Q: What does PBE0@PBE give for HfSnO4 (Cmmm)?
A: The computed band gap is 4.92 eV.

Q: What does PET-OMat-S (machine-learned potential) give for purple plague (AuAl2) (Fm-3m)?
A: The B_0 is 79 GPa.

Q: What does DFT-PBE give for Mg3PSb (P3m1)?
A: The average electron effective mass is 0.25 mₑ.

Q: What does DFT-PBE give for Ni4Ga2AlB2 (P4/mmm)?
A: The net magnetization is 0.00 μB per atom.

Task: estimate the DFT-PBE result for HfZrSi2O8 (I-4m2) (under uniaxial strain of +2.4% in the [100] direction, other dimensions fixed).
Answer: hole effective mass m_h* harmonically averaged over directions 2.342 mₑ, E(ε) − E(0) 6.714 meV atom⁻¹ and uniaxial normal stress (compression negative) 8.216 GPa

Task: estimate the DFT (LDA) result for InGa5As5Sb (P3m1) (-2.4% biaxial strain in the (0001) plane).
Answer: average volume per atom 23.0 Å³/atom

Q: What does DFT (LDA) give for 2H-WTe2 (remark: doubtful)?
A: The hole effective mass m_h* harmonically averaged over directions is 0.481 mₑ.

Q: What does PET-MAD-S 1.6 (machine-learned potential) give for SrPdO2 (P4/mmm) (+1% equibiaxial strain in (100))?
A: The average volume per atom is 14.3 Å³/atom.

Q: What does PET-OMat-S (machine-learned potential) give for Pt10HgPbSi2 (Pmmm) (-1.5% equibiaxial strain in (100))?
A: The E(ε) − E(0) is 4.042 meV atom⁻¹ and the average in-plane stress (tensile positive) is -2.717 GPa.

Q: What does DFT-PBE give for Sn4Se3S (Pm-3m) (+1.2% equibiaxial strain in (111))?
A: The computed band gap is 0.00 eV.
Measurements on unstrained Sn4Se3S (alloy, Pnma) find a band gap of 0.99 eV (77 K).

Task: estimate the HSE06@PBE result for 2H-AgGaO2 (P63/mmc) (-2.4% equibiaxial strain in (0001)).
Answer: computed minimum direct band gap 3.178 eV
As measured, unstrained AgGaO2 (Pna21) has a band gap of 2.19 eV (powder).

Task: estimate the rVV10 result for PdAuAg6 (P4/mmm).
Answer: D(E) averaged from about 0.2 eV below to about 0.2 eV above E_F 0.232 states/eV per atom

Task: estimate the DFT-PBEsol result for NaBiSe2 (R-3m).
Answer: lowest zone-centre optic mode frequency (negative when imaginary) 77.61 1/cm

Task: estimate the DFT (r2SCAN) result for γ-TiCu (P4/nmm) (uniaxially strained by -0.75% along [110]).
Answer: average volume per atom 14.1 Å³/atom
In experiments on unstrained TiCu (P4/nmm), the volume is 14.22 Å³/atom (diffraction).

Task: estimate the DFT-PBEsol result for Li2PbSi (P63/mmc) (on the lattice of Mg2PbSi) (remark: doubtful).
Answer: D(E) averaged from about 0.2 eV below to about 0.2 eV above E_F 0.374 states/eV per atom

Q: What does DFT-PBEsol give for Ru3Ir (Imm2) (-1.6% equibiaxial strain in (100))?
A: The first-shell Ru bond distance (max.) is 2.729 Å and the out-of-plane strain ε_⊥ for the (100) orientation is 1.112 %.